PBE run on AgNSe3 in #161 finished: formation energy from the elements = 0.4 eV atom⁻¹
r²SCAN run on LaBe in #221 (remark: without LO-TO splitting) finished: highest-frequency Γ mode without LO–TO splitting = 298 1/cm
PBEsol+D3(BJ) run on 3R-InSe finished: Hill-averaged shear modulus GH = 17.38 GPa, VRH-averaged elastic modulus E = 44.65 GPa, single-crystal elastic constant C11 = 68.64 GPa, single-crystal elastic constant C12 = 24.57 GPa, single-crystal elastic constant C13 = 19.77 GPa
r²SCAN run on YScAl2O6 in #164 finished: hole conductivity effective mass (directional harmonic mean) = 1.194 m0
SCAN run on MgPbAs2 in #156 finished: formation energy from the elements = -0.2 eV atom⁻¹
SevenNet-l3i5 (machine-learned potential) run on La2ScTiO6 in #123 (remark: without LO-TO splitting) finished: highest-frequency Γ mode without LO–TO splitting = 662 1/cm
PBE+U run on FeO in #131 (remark: not the ground state) finished: net magnetic moment μ = 2.0 μ_B/atom
PBEsol run on MoSSe, sheet, -1% biaxial strain in its plane (remark: doubtful) finished: CBM depth below vacuum = 3.7 eV
PBEsol run on β-Mg2Si finished: atomic volume = 21 Å3/atom; vs experiment: volume = 21.34 Å³/atom (diffraction)
PBEsol run on CuPt-ordered InGaSb2 in #160 finished: lowest zone-centre optic mode frequency (negative when imaginary) = 33.04 1/cm
PBE run on SrAl2HfO6 in #123 finished: electron effective mass m* = 0.58 m0
r²SCAN run on VSe2O6 in #14 finished: theoretical Eg sampled on the k-grid (possibly larger than the full-zone gap, set to 0 when less than 0.1 eV) = 0.43 eV